* pavonite (AgBi3S5), +1.5% biaxial strain in the (100) plane: GGA-PBEsol cell volume per atom 24.2 Å^3/atom; vs experiment: unstrained AgBi3S5 (C2/m): volume = 24.56 Å³/atom (293 K, diffraction)
* Ti-Zn-Mg compound TiZnMg2 [P4/mmm, no. 123]: SevenNet-l3i5 (machine-learned potential) cell volume per atom 18.3 Å^3/atom
* Ta6CrOsRu4 [Immm]: GGA-PBEsol cell volume per atom 15.3 Å^3/atom
* Li-Zr-Pt-Ga compound LiZrPtGa [F-43m, no. 216]: HSE cell volume per atom 15.6 Å^3/atom
* In2Al4N3P3 [P3m1, no. 156]: PET-OMat-S (machine-learned potential) cell volume per atom 17.1 Å^3/atom
* Ba4CuAgAu2O8 [I4/mmm, no. 139]: MACE-MPA-0 (machine-learned potential) cell volume per atom 18.4 Å^3/atom
* FeRu6Sb (iron ruthenium antimonide) [P4/mmm, no. 123]: PET-OMat-S (machine-learned potential) cell volume per atom 14.2 Å^3/atom
* CsHgNO3Cl2 [P63/mmc], +1% biaxial strain in the (10-10) plane: GGA-PBEsol cell volume per atom 22.0 Å^3/atom
* C16H6Cl2N4 [P21/c]: HSE06+D3(BJ) cell volume per atom 11.4 Å^3/atom; vs experiment: volume = 11.69 Å³/atom (296 K, diffraction)
* Ca-Pd-Ag-In compound Ca2Pd3AgIn4 [P-4m2, no. 115]: MACE-MPA-0 (machine-learned potential) cell volume per atom 23.2 Å^3/atom
* Na2MgH4 [I4/mmm]: rMS-RPBEl cell volume per atom 13.0 Å^3/atom
* Co-Ni compound Co4Ni [Immm, no. 71], +0.8% biaxial strain in the (100) plane: PET-OMat-S (machine-learned potential) cell volume per atom 11.0 Å^3/atom